formula  symmetry  case  measured  functional  remark  computed electronic band gap [eV]
Al$_{5}$GaN$_{6}$  P3m1  -  -  hybrid DFT (HSE06)  -  4.82
S$_{4}$SnSr$_{2}$  Ama2  -1.2% (010) biaxial strain  -  HSE06@PBE  -  3.61
NiAs-type niobium monosulfide  -  +1% (0001) biaxial strain  -  DFT (r2SCAN)  -  0.00
SSe$_{2}$Zn$_{3}$  I$\bar{4}$m2  uniaxial ε_[001] = -3%, ε$_{⊥}$ = 0  -  PBE0@PBE  -  3.44
zinc-blende hafnium carbide  -  -  -  GW (G₀W₀@PBE)  doubtful: the step to a band edge, which was taken from another method's bands, may not hold here  0.60
rutile-type ZrO2  P42/mnm  -  ZrO2 (phase not stated): band gap = 5.8 eV (indirect)  GW (G₀W₀@LDA)  -  5.30
Mo2S3Se  P-6m2  -  Mo2S3Se (alloy, P63/mmc): optical gap = 1.79 eV (1 layer, photoluminescence)  HSE06@PBE  -  0.86
CN$_{2}$VZr$_{2}$  I4mm  -  -  DFT-PBE  doubtful  0.00
ScTeCl  -  sheet, +2% uniaxial strain along a shortest lattice vector, other dimensions held  -  r2SCAN+rVV10  -  2.32
K2NiF4-type O$_{4}$Sr$_{2}$Zr  -  [001] axis strained uniaxially by -0.8%  -  HSE06@PBE  -  5.08
ordered Ba$_{0.5}$Ca$_{0.5}$HfO$_{3}$  P4/mmm  -  -  B3LYP  -  5.54
La$_{7}$Ni$_{3}$  P6$_{3}$mc  +2% (10$\bar{1}$0) biaxial strain  unstrained La7Ni3 (hexagonal, P63mc): band gap = 0 eV (a metal, no gap)  WC  -  0.00